Benchmark for TaNiB2 (Pnma)

Volume: calculated: r²SCAN+rVV10 9.41 Å³/atom; r²SCAN 9.47 Å³/atom; MACE-MPA-0 (machine-learned potential) 9.5 Å³/atom; GGA-PBEsol 9.391 Å³/atom; GGA-PBE 9.62 Å³/atom | lab: 9.58 Å³/atom (diffraction)